Computed values

CsRhTe2 (P63/mmc) by r2SCAN+rVV10 -> shear modulus 25 GPa, Young's modulus 63 GPa
ZnNiP2O7 (P21/c, monoclinic) by r2SCAN+U -> volume 10.8 Å³ per atom
KNaMo2O4 (C2/m, monoclinic) by r2SCAN+U -> bulk modulus 107 GPa
Ti5Si3 (I4/mcm, tetragonal) by PBEsol -> volume 14.8 Å³ per atom [experimental value: Ti5Si3 (P63/mcm): volume = 15.57 Å³/atom (diffraction)]
NdWN3 (Pna21, orthorhombic) by r2SCANh -> energy of formation -1.14 eV per atom
CaMg4SnBi2 (Amm2, orthorhombic) by HSE06 -> calculated band gap 0.49 eV
Nb2CH (P3m1) by PBEsol -> resistivity at 300 K 9.6 μΩ cm
Ca8Pd (Fm-3m, cubic) by r2SCAN, from the optical spectrum -> plasma energy of the free electrons 3.44 eV
marcasite-type OsP2 (Pnnm, orthorhombic) by r2SCAN -> bulk modulus 223 GPa
Hf3V4O16 (P-1, triclinic) by r2SCAN+U -> bulk modulus 67 GPa
Zn2SbAs (Pca21, orthorhombic) by r2SCAN -> bulk modulus 63 GPa
MgMn3N (Pm-3m, cubic) by r2SCAN -> shear modulus 72 GPa, Young's modulus 177 GPa
Ag3Cu3P2S8 (P1, triclinic) by phonons at Γ and the response to a field (r2SCAN) -> static permittivity, as AMSET was given it 9.6, polar phonon's effective energy 27 meV
Li5Cu2Al2 (P-3m1, trigonal) by r2SCAN -> net moment 0.00 μB per atom
Ni4Be8Ge (I4/m, tetragonal) by r2SCAN -> shear modulus 101 GPa, Young's modulus 252 GPa
Mn5Co6Ge (Immm, orthorhombic) by r2SCAN -> volume 11.5 Å³ per atom